Computed values

## NaNi<sub>5</sub>Ge<sub>3</sub> (Cmcm, no. 63)
r²SCAN results
calculated band gap: 0.00 eV

## Pd<sub>4</sub>SiSb (Pnma, no. 62)
HSE results
calculated band gap: 0.00 eV

## aluminum antimonide (AlSb) (F-43m, no. 216)
HSE results
calculated band gap: 1.78 eV
measured: band gap = 1.6 eV (sphalerite, 298 K)

## Sr<sub>3</sub>CrN<sub>3</sub> (P6<sub>3</sub>/m, no. 176)
HSE results
calculated band gap: 0.00 eV

## PdCd<sub>8</sub>Zn<sub>7</sub>Sn<sub>16</sub>Sb<sub>32</sub> (P-4, no. 81)
r²SCAN+rVV10 results
calculated band gap: 0.00 eV

## CuTaS<sub>3</sub> (Pnma, no. 62)
HSE results
calculated band gap: 1.15 eV
measured: band gap = 1.24 eV (photoluminescence)

## LiBiBr<sub>4</sub> (P2/c, no. 13)
G0W0 with spin-orbit coupling results
calculated band gap: 3.38 eV

## Cd<sub>2</sub>AuGaSe<sub>2</sub>S<sub>2</sub> (Cm, no. 8)
HSE results
calculated band gap: 0.68 eV